Simulation summary

compound & space group & system & method & remark & result & experiment \\
\hline
rhombohedral Ag₃SnSe₃ & R3̄ & - & r²SCAN+SOC & - & average DOS within approximately ±0.4 eV of the Fermi level 0.291 states/eV per atom & - \\
monoclinic vanadium pentoxide & C2/m & two-dimensional structure, 1 layer thick & LDA & - & calculated lowest direct band-gap energy E_dir 2.077 eV & bulk V2O5 (Pmmn): smallest direct gap 2.3 eV (powder, diffuse reflectance) \\
Ba2Au2SnAs & P-6m2 & (11-20) surface, 9.2 Å film & r²SCAN+SOC & - & WF 3.38 eV & - \\
tetragonal Ti₃Ni₂ & P4/mmm & (110) facet, 6.3 Å thick & r2SCAN & - & calculated band gap 0.00 eV & - \\
SrCuAs & P-6m2 & (11-20) surface, 6.2 Å film & HSE06 & doubtful: this k-mesh is coarse for a metal & conduction band minimum below the vacuum level 3.21 eV & - \\
rhombohedral Co₃Cu₅ & R3̄m & Pd_Cu (next to 6 Co and 6 Cu), 20% Pd substitution & r2SCAN & - & average DOS within approximately ±0.4 eV of the Fermi level 0.624 states/eV per atom; electron spin polarization in an energy window around EF -54.24 %; M_tot per cell 5.723 μ_B; largest atomic spin magnetic moment 1.953 μ_B & - \\
trigonal Ba₃NiSb₂O₉ & P3̄m1 & neutral Ni_Sb, supercell of 30 atoms & r²SCAN+rVV10 & - & M_tot per cell 4.997 μ_B; largest atomic spin magnetic moment 1.808 μ_B & - \\
orthorhombic Ag₂TeS & Cmc2₁ & - & HSE06 & - & average DOS within approximately ±0.4 eV of the Fermi level 0.049 states/eV per atom & - \\